CeCuCd (P-62m): theory against experiment

Lattice constant c. Calculations give 4.264 Å with PBEsol. Experiment gives 4.116 Å.

Lattice constant a. Calculations give 7.081 Å with PBEsol. Experiment gives 7.596 Å.